Formula, Space group, Case, Functional, Remark, Result, experimental value
Al2 C4 Ta3 Ti3, "P3m1, trigonal", -, AM05, doubtful: it includes the strain energy of another functional's geometry, enthalpy of formation -0.76 eV per atom, -
Bi1 Cl6 Mg1 Tl1, "P312, trigonal", -, HSE06, -, lowest zone-center optical phonon frequency (negative if imaginary) 32.13 cm⁻¹, -
Al1 Cu1 Sc2, "Amm2, orthorhombic", -, BLYP, -, N(E) within ~0.2 eV of EF 0.925 states/eV per atom; mean Fermi speed 2.542 10⁵ m/s, -
Tl2PdCl3Br, Amm2, -1.6% uniaxial strain along [001], r2SCAN, -, distance from chlorine to the furthest atom in its first coordination sphere 2.332 angstrom; average Poisson strain 0.492 %, -
ω-zirconium, -, -, PBEsol, -, basal-plane resistivity scaling figure of merit (ρ0λ) 12.04 10⁻¹⁶ Ω m²; ρ0λ along c 12.82 10⁻¹⁶ Ω m², -
N1 Ti4, "Pm-3m, cubic", on the lattice of Zr4N, MVS, -, N(E) within ~0.2 eV of EF 0.961 states/eV per atom; spin polarization ratio near the Fermi energy -31.99 %; largest local magnetic moment (spin contribution) 0.980 μ_B, -
Mg2AlNbO6, Fm-3m, -, PBEsol, -, enthalpy of formation -2.49 eV per atom, -
Ir1 W7, "Pm-3, cubic", -, PET-MAD-S 1.6 (machine-learned potential), without LO-TO splitting, highest optical phonon frequency at Γ 233 cm⁻¹, -
Fe2 Mg1 Sc3, "P4/mmm, tetragonal", -, r2SCAN, "doubtful: the cells may be in different spin or electronic states, so their differences needn't come from the stated change", highest zone-center phonon frequency of the computed cell 311.6 cm⁻¹, -
As3 P1 Rh4 Zr4, "P-43m, cubic", -, GW (G0W0@HSE06), -, computed band gap 1.93 eV, -
Rb4AgH5, R-3m, -, r2SCAN, -, computed direct band gap 1.830 eV, -
A15 niobium-germanium, -, -, HSE06, -, volume per atom 16.9 A^3/atom, volume = 17.25 Å³/atom (diffraction)
ε-FeSi-type nickel monosilicide, -, -, HSE06, -, N(E) within ~0.2 eV of EF 0.227 states/eV per atom, -
K4ICl7, P1, -, PBEsol, -, transverse sound velocity vt of the polycrystalline aggregate 1.474 km s⁻¹; Debye temperature (elastic) 152.3 K, -
La4 S2 Se1 Te3, "Pm, monoclinic", -, DSH, -, computed band gap 2.04 eV, -
La1 Ni1 Si2, "R3m, rhombohedral", -, r2SCAN+rVV10, -, computed band gap 0.00 eV, -